First-principles data

| compound | symmetry | experiment | theory | volume [Å³/atom] |
|---|---|---|---|---|
| Sb2CrO2S3 | I4/mmm, tetragonal | - | HISS | 15.7 |
| Ta2Se | P4/nmm, tetragonal | volume = 18.67 Å³/atom (diffraction) | HSE06+D3(BJ) | 17.2 |